Computed values

Formula	Space group	System	Theory	Remark	Result	observed
Rb2Cd5As4	Cmcm	Ag substituting for Cd (site 3 of 3), 1 in 20	HSE06	-	theoretical max. energy gap near EF 0.216 eV; theoretical energy gap between occupied and unoccupied states 0.000 eV	-
In2Ga3Al2P7	R3m	Tl substituting for In (site 1 of 2), 16.7% Tl	HSE06	-	theoretical max. energy gap near EF 1.794 eV; theoretical energy gap between occupied and unoccupied states 1.794 eV	-
orthorhombic antiperovskite Ba3SiO	-	S dopant on an O site (S_O), 1 of 8 replaced	r2SCAN+D3(BJ)-ATM	-	theoretical max. energy gap near EF 0.640 eV; theoretical energy gap between occupied and unoccupied states 0.640 eV	undoped Ba3SiO (orthorhombic inverse perovskite, Pnma): band gap 0.62 eV (ceramic, 300 K, diffuse reflectance)
Ca4GeSe5	I4	neutral interstitial H atom (H_i), supercell size: 30 atoms	HSE06	doubtful: the run may have ended in a false, metastable or unconverged electronic or spin state	theoretical max. energy gap near EF 1.258 eV; theoretical energy gap between occupied and unoccupied states 0.000 eV; total magnetic moment per cell 0.000 Bohr magnetons; max. atomic spin moment ms 0.000 Bohr magnetons	-